| formula | space group | method | remark | result | experiment |
|---|---|---|---|---|---|
| CsRbZrI6 | No. 118 | r2SCAN+rVV10 | - | calculated direct gap E_g^dir 2.07 eV | - |
| delafossite AgScO2 | No. 166 | r2SCAN+rVV10 | - | density ρ 5.63 g/cm³; ΔE vs. competing phases -24 meV per atom; cohesion energy 5.80 eV per atom | - |
| ZnGaBS4 | I-4 | r2SCANh | - | average volume per atom 18.7 Å³/atom | - |
| lautite (CuAsS) | - | PBE | - | average volume per atom 19.9 Å³/atom | volume = 19.37 Å³/atom (diffraction) |
| monoclinic Rb2KYF6 | - | PET-MAD corrected by r2SCAN | - | mass-specific melting enthalpy Δh_m 218 kJ/kg | - |
| K2TeBr2F4 | I4/mmm | HSE06 | - | calculated energy band gap 2.85 eV | - |
| BaMn2Sb2 | I4/mmm | HSE06 | - | calculated direct gap E_g^dir 1.08 eV | band gap = 0.41 eV (tetragonal ThCr2Si2-type, four-probe electrical resistivity) |
| NaNi2H3S2O10 | C2/m | r2SCAN+U | the magnetic order is undecided | net magnetization 0.22 μ_B/atom | - |
| TiMn2Pt3Sb3 | No. 44 | r2SCAN+rVV10 | - | average volume per atom 19.9 Å³/atom | - |
| AgSbBr4 | P2/m | HSE06 | - | calculated energy band gap 1.90 eV | - |
| RbHgInF6 | No. 47 | HSE06 | - | calculated energy band gap 3.73 eV | - |
| Ti3CoB2 | No. 38 | PBE | - | density ρ 5.39 g/cm³; ΔE vs. competing phases 41 meV per atom; cohesion energy 6.21 eV per atom; density of states at the Fermi energy 0.79 per eV per atom | - |
| K2LiAlH6 | P63mc | r2SCAN | - | formation energy from the elements -0.37 eV per atom | - |
| Ba2OsH6 | No. 164 | PBE | - | density ρ 6.20 g/cm³; ΔE vs. competing phases 91 meV per atom; cohesion energy 3.31 eV per atom | - |
| hydronium alunite (Al3H9S2O15) | No. 160 | r2SCAN+rVV10 | - | net magnetization 0.00 μ_B/atom | - |
| SrCuMn2O6 | No. 12 | r2SCAN | - | density ρ 4.61 g/cm³; cohesion energy 4.97 eV per atom | - |
| CsPbAs | No. 156 | r2SCAN+rVV10 | - | ΔE vs. competing phases 27 meV per atom | - |
| D022 VNi3 | - | PBE | - | net magnetization 0.00 μ_B/atom | - |
| NaClF2 | No. 12 | r2SCAN | - | formation energy from the elements -1.74 eV per atom | - |
| MnNbCl6 | P312 | r2SCAN+U+rVV10 | the magnetic order is undecided | net magnetization 0.50 μ_B/atom | - |
| rhombohedral tricalcium silicate | - | r2SCAN | - | net magnetization 0.00 μ_B/atom | - |
| Co7Mn2Se8 | No. 119 | r2SCAN | - | site magnetic moment (max.) 3.97 μB; magnetic polarization J 0.30 T | - |
| AgCoF6 | No. 2 | r2SCAN+U | - | density ρ 4.45 g/cm³; ΔE vs. competing phases 13 meV per atom | - |
| ZrIBr | No. 11 | r2SCAN+rVV10 | - | density ρ 5.67 g/cm³; ΔE vs. competing phases 31 meV per atom; cohesion energy 4.22 eV per atom | - |